## BaPb(OH)4 (space group P2)
r2SCAN+rVV10 results
atomic volume: 13.0 Å³/atom

## YNi<sub>4</sub>Cd (space group #216)
DFT-r2SCAN results
remark: the magnetic order is undecided
magnetization M: 0.10 Bohr magnetons per atom

## ThCuPO (space group #129)
r2SCAN+rVV10 results
atomic volume: 15.6 Å³/atom

## four-coordinate vacancy with Sc and Al neighbors in Y<sub>2</sub>O<sub>3</sub> (Δμ(O) = −2 eV)
r2SCAN (Freysoldt) results
trap depth E<sub>t</sub> for the first electron: 1.72 eV
correlation energy (U): 0.783 eV

## BaSr<sub>2</sub>Pd<sub>3</sub> (010) (space group #63)
r2SCAN+rVV10 results
surface energy per unit area: 0.41 J m⁻²

## SnMo<sub>6</sub>S<sub>8</sub> (space group #148)
DFT-r2SCAN results
atomic volume: 18.9 Å³/atom
experiment: volume = 18.43 Å³/atom (diffraction)

## +1 charge state of ClV with tin in a side position and germanium in a back position in 3C-SiC strained by (+0.3, +2, −2)%
r2SCAN energies of spin-polarised determinants results
singlet energy relative to the triplet: 0.11 eV

## Li<sub>3</sub>La<sub>2</sub>P<sub>3</sub> (space group #166)
DFT-r2SCAN results
atomic volume: 20.4 Å³/atom